When tetragonal CoRh2Sb is calculated with GGA-PBEsol, the magnetic moment per atom is 0.50 μB per atom. In the lab, CoRh2Sb (I4/mmm) shows a saturation moment per atom of 0.65 μB (tetragonal D0_22 Heusler, single crystal, 2 K, magnetometry).
We ran HSE06+D3 on an isolated sheet of Ga2In6Se7Te (space group Cm, no. 8) (1-layer slab) (remark: doubtful) and found that its electron affinity χ is 3.92 eV.
When a neutral Nb antisite on the W site in Mo5Nb4W (space group P4/mmm, no. 123) (40-atom host supercell, chemical potentials taken from the elemental phases) is calculated with r²SCAN+SOC (remark: doubtful: it includes the strain energy of another functional's geometry), the formation energy E_f is -0.24 eV.
We ran r²SCAN on a (001) slab of Ge4Ir2Pt (space group C2/m, no. 12) (slab thickness = 11.3 Å) and found that its vacuum work function is 4.74 eV.
We ran GGA-PBEsol on Bi2CsO5Rb (space group P1, no. 1) and found that its volume per atom is 22.7 Å³/atom.
When a (11-20) slab of AlCoIr2 (space group P3m1, no. 156) (slab thickness = 6.8 Å) is calculated with r²SCAN, the density of states N(E) averaged over approximately E_F ± 0.2 eV is 0.841 states/eV per atom, the electron spin polarization in an energy window around E_F is -7.46 % and the largest single-site spin moment (m_max) is 1.952 μB.
We ran HSE06 on a (010) slab of yttrium disulfide (space group C2/m, no. 12) (slab thickness = 4.3 Å) and found that its electron affinity χ is 2.97 eV.
When AsMn2Ru4Sb (space group P4/mmm, no. 123) is calculated with GGA-PBEsol, the volume per atom is 13.9 Å³/atom.
When a (100) slab of Cu2Ge2Np (space group I4/mmm, no. 139) (slab thickness = 6.0 Å) is calculated with LDA, the magnetic moment per atom is 0.87 μB per atom.
We ran OFR2 on C3N6Sc2 (space group C2/m, no. 12) and found that its conduction-band effective mass is 0.81 m₀.
When a Br dopant on a Se site (site 1 of 3) in Pb6S2Se3Te (space group P3m1, no. 156) (1-in-12 replacement) is calculated with SCAN+rVV10, the computed max. energy gap near E_F is 0.530 eV and the computed gap between the highest occupied and lowest unoccupied levels is 0.000 eV.
We ran PET-OMAD-S (machine-learned potential) on a (010) slab of Sn2Ta (space group Fddd, no. 70) (slab thickness = 9.8 Å) and found that its surface formation energy is 1.34 J/m^2.
We ran HISS on a (110) slab of Ru2Y3Zn (space group P4/mmm, no. 123) (slab thickness = 9.6 Å) and found that its computed energy gap is 0.00 eV.
We ran LDA on a Sb dopant on a Te site in I2Sr2Te (space group P-3m1, no. 164) (1-in-7 replacement) and found that its computed max. energy gap near E_F is 2.450 eV and its computed gap between the highest occupied and lowest unoccupied levels is 0.000 eV.
When the (11-20) surface of Pt3CuAl6 (space group P3m1) (4.2 Å film) is calculated with r²SCAN, the vacuum work function is 4.72 eV.
When a (001) slab of As2CuMg2O8 (space group P-1, no. 2) (slab thickness = 6.2 Å) is calculated with SevenNet-l3i5 (machine-learned potential), the surface formation energy is 0.33 J/m^2.
When neutral Li at an interstitial site in Be2HgS4Zn (space group Cm, no. 8) (32-atom host supercell) is calculated with HISS, the computed max. energy gap near E_F is 1.762 eV, the computed gap between the highest occupied and lowest unoccupied levels is 0.906 eV, the net magnetic moment of the simulation cell (spin only) is 1 μB and the largest single-site spin moment (m_max) is 0.205 μB.
We ran r²SCAN on a (11-20) slab of Cl6NbRb (space group R-3, no. 148) (slab thickness = 14.1 Å) and found that its surface formation energy is 0.05 J/m^2.
When a neutral vacant Ti site (site 1 of 3) in O5SrTi2 (space group C2, no. 5) (48-atom host supercell) is calculated with B3LYP, the computed max. energy gap near E_F is 2.949 eV, the computed gap between the highest occupied and lowest unoccupied levels is 2.949 eV, the net magnetic moment of the simulation cell (spin only) is 2 μB and the largest single-site spin moment (m_max) is 0.640 μB.
When ScTi2Ru3 (space group P4/mmm) is calculated with r²SCAN+SOC, the density of states N(E) averaged over approximately E_F ± 0.4 eV is 0.370 states/eV per atom.
We ran HISS on the (101) surface of Nb4Sn3 (space group I4/mmm) (10.6 Å film) (remark: doubtful: it includes the strain energy of another functional's geometry) and found that its surface formation energy is 1.96 J/m^2.
We ran HSE03 on In5Ge (space group Cmmm) and found that its computed energy gap is 0.00 eV.
We ran LDA on Al5As2N3 (space group C2, no. 5) and found that its conduction-band effective mass is 0.28 m₀.
We ran MACE-MPA-0 (machine-learned potential) on an Ag dopant on an Ir site (site 1 of 2) in CrIr6Ru (space group P4/mmm, no. 123) (1-in-24 replacement) and found that its substitution energy is 1.83 eV.
When the (110) surface of MgAu2Bi (space group P4/mmm) (7.3 Å film) is calculated with GGA-PBEsol, the surface formation energy is 0.66 J/m^2.
We ran r²SCAN on a (010) slab of Al6MoNb (space group C2/m, no. 12) (slab thickness = 7.7 Å) and found that its density of states N(E) averaged over approximately E_F ± 0.2 eV is 0.369 states/eV per atom, its electron spin polarization in an energy window around E_F is -6.62 % and its largest single-site spin moment (m_max) is 0.081 μB.
We ran r²SCAN on a (101) slab of CaNi4Si2 (space group I4/mcm, no. 140) (slab thickness = 5.1 Å) (remark: doubtful: the cells may differ in a second way, such as a distortion that only some of them made, so their differences needn't come from the stated change) and found that its density of states N(E) averaged over approximately E_F ± 0.2 eV is 0.600 states/eV per atom.
When a (101) slab of FeNi5 (space group P4/mmm, no. 123) (slab thickness = 11.9 Å) is calculated with GGA-PBEsol, the density of states N(E) averaged over approximately E_F ± 0.2 eV is 1.334 states/eV per atom, the electron spin polarization in an energy window around E_F is -73.70 % and the largest single-site spin moment (m_max) is 2.808 μB.
When a (110) slab of CNY4 (space group Imma, no. 74) (slab thickness = 5.0 Å) is calculated with r²SCAN, the vacuum work function is 2.61 eV.
We ran r²SCAN+D3(BJ) on a S dopant on a Br site in Br6HfV (space group P-31m, no. 162) (1-in-18 replacement) and found that its unit-cell edge length a is 6.592 angstrom, its cell length c is 6.325 angstrom, its ⟨d⟩ from the doped site to its 2 NNs is 2.334 angstrom and its lattice volume change on a per-atom basis is -1.269 %.
We ran vdW-DF2 on a neutral Pd vacancy (5-fold site) in Ba2Pd3Ga4Sn (space group C222) (30-atom cell) and found that its density of states N(E) averaged over approximately E_F ± 0.4 eV is 0.536 states/eV per atom.
When Cd3Hg3MgTe7 (space group Cm, no. 8) is calculated with r²SCAN0, the computed max. energy gap near E_F is 1.661 eV and the computed gap between the highest occupied and lowest unoccupied levels is 1.661 eV.